C5H6MnN2O6 (P21/c): theory against experiment

Volume: calculated: r²SCAN+U+rVV10 9.49 Å³/atom | measured: 9.85 Å³/atom (293 K, diffraction)